Calculated properties

MgZr5V4F30 in R-3 was studied in r²SCAN+U, where its calculated bandgap energy equals 2.40 eV.
Within r²SCAN+rVV10, CuTl2F4 in Cmce is found to have a formation energy from the elements of -1.93 eV/atom.
BaMgAsH in P31m was studied in GGA-PBE, where its magnetic moment per atom equals 0.00 μB/atom.
Within r²SCAN, LaMg3 in Fm-3m is found to have a volume per atom of 26.4 A^3/atom. In experiments on it, the volume is 26.29 Å³/atom (diffraction).